First-principles data

We ran DFT (r2SCAN) on CuAgBiF8 (space group Cm) (-1.5% uniaxial strain along [100]) and found that its lattice constant a is 9.142 Å, its b is 7.153 Å, its c is 4.941 Å, its ρ is 5.554 g cm⁻³, its average nearest-neighbour interatomic distance is 1.956 Å and its minimum distance from F to its nearest neighbors is 1.848 Å.
When LaSO (space group Cmce) is calculated with DFT (r2SCAN), the lattice constant a is 13.25 Å, the b is 5.945 Å, the c is 5.939 Å, the ρ is 5.309 g cm⁻³, the average nearest-neighbour interatomic distance is 2.289 Å and the minimum distance from S to its nearest neighbors is 2.093 Å. When it is measured, a = 13.215, b = 5.943, c = 5.938 Å (diffraction, on the paper's own axes).